Calculated properties

CrVF$_8$ in P1, No. 1; r2SCAN+U+rVV10; volume: 13 Å³ per atom
TiMo$_4$Ga$_2$ in Pmmm, No. 47; r²SCAN; volume: 15 Å³ per atom
LaGeP2 in P4/mbm; r2SCAN+rVV10; volume: 21 Å³ per atom
Hf$_3$MoN$_6$ in R3, No. 146; r²SCAN; volume: 12 Å³ per atom
zinc pyrovanadate (Zn$_2$V$_2$O$_7$) in P2$_1$/c, No. 14; r²SCAN; volume: 13 Å³ per atom; vs measured: Zn2V2O7 (C2/m): volume 12.71 Å³/atom (diffraction)
MgNpRuO6 in Cmm2; r²SCAN; volume: 12 Å³ per atom
Bi$_2$O$_3$(SeO$_4$) in P2$_1$, No. 4; r²SCAN; volume: 15 Å³ per atom
CsAlSe$_2$ in C2/c, No. 15; SCAN; volume: 34 Å³ per atom
FeTe4 in P21/c; r2SCAN+rVV10; volume: 26 Å³ per atom
VGaSi2 in P-1; r²SCAN; volume: 14 Å³ per atom
LaMoN3 in P4mm; r²SCAN; volume: 14 Å³ per atom
BePN$_2$ in Aea2, No. 41; r²SCAN; volume: 9 Å³ per atom